DFT results

CaAl2Si2-type BaMg2As2 (P-3m1) by PET-OMat-S+D3(BJ) (machine-learned potential) -> atomic volume 26.5 A^3/atom
HgPbS<sub>2</sub> (P4/mmm, #123) by vdW-DF2 -> atomic volume 27.2 A^3/atom
cesium hexabromoselenate(IV) (Fm-3m, #225) by DFT-PBE -> atomic volume 38.3 A^3/atom
AlGaO<sub>3</sub> (Cm, #8), +1% axial strain in the [010] direction by MACE-MPA-0+D3(BJ) (machine-learned potential) -> atomic volume 10.1 A^3/atom
Ruddlesden-Popper distrontium titanate by DFT-PBE -> atomic volume 14.0 A^3/atom; vs lab value: volume 13.58 Å³/atom (diffraction)
Hf2ZrTiN4 (Cm), -1.5% biaxial strain in the (010) plane by PET-OMAD-S (machine-learned potential) -> atomic volume 10.8 A^3/atom
NbN (P63mc) by DFT-PBE -> atomic volume 13.2 A^3/atom; vs lab value: NbN (Fm-3m): volume 10.50 Å³/atom (diffraction)
hafnium zirconate (P-4m2, #115), -1% axial strain in the [100] direction by DFT-PBE -> atomic volume 11.4 A^3/atom
AsK<sub>4</sub>Li<sub>2</sub>P (Amm2, #38), -1.5% (001) biaxial strain by optB88-vdW -> atomic volume 28.7 A^3/atom
In5AsSb4 (Imm2) by SevenNet-0+D3(BJ) (machine-learned potential) -> atomic volume 33.6 A^3/atom
Al<sub>3</sub>Pt<sub>2</sub> (P-3m1, #164) by rSCAN -> atomic volume 15.9 A^3/atom
BaCaTi2O6 (Cmcm) by revPBE -> atomic volume 12.6 A^3/atom
PtTe<sub>4</sub>W (P-3m1, #164) by PET-OMat-S (machine-learned potential) (remark: doubtful: it relaxed to a cell whose proportions differ from the given one's by over 8%) -> atomic volume 28.3 A^3/atom
HfN<sub>4</sub>NbZr<sub>2</sub> (R3m, #160) by DFT (r2SCAN) -> atomic volume 11.7 A^3/atom
Cs4GaVP4 (I222) by SevenNet-0 (machine-learned potential) -> atomic volume 34.7 A^3/atom
O<sub>6</sub>SnSr<sub>2</sub>Ti (I4/m, #87), under 6 GPa by SevenNet-0 (machine-learned potential) -> atomic volume 12.5 A^3/atom
Ge7Si3 (R3m), -1.6% biaxial strain in the (10-10) plane by GFN1-xTB (tight binding) -> atomic volume 23.2 A^3/atom
rubidium fluorosulfite (P2<sub>1</sub>/m, #11) by PBEsol+D3 -> atomic volume 17.7 A^3/atom; vs lab value: volume 19.46 Å³/atom (diffraction)
ordered Ba0.5Ca0.5SnO3 (Fm-3m) by WC -> atomic volume 13.8 A^3/atom
GaIn<sub>3</sub>Se<sub>4</sub> (Cmmm, #65) by DFT-PBEsol -> atomic volume 23.6 A^3/atom
4H-SiC (P63mc), -1% biaxial strain in the (0001) plane by DFT (LDA) -> atomic volume 9.9 A^3/atom; vs lab value: unstrained SiC (R3m): volume 10.36 Å³/atom (diffraction)
AgZr<sub>2</sub> (Fmmm, #69) by PET-MAD-S 1.6 (machine-learned potential) -> atomic volume 21.4 A^3/atom; vs lab value: AgZr2 (I4/mmm): volume 21.08 Å³/atom (diffraction)
Ti2CuAl (Cmmm), at 6 GPa by DFT-PBEsol -> atomic volume 14.1 A^3/atom
W3ZrSe8 (Pmm2), +1% uniaxial strain along [001] by PBE+D3(BJ) -> atomic volume 20.8 A^3/atom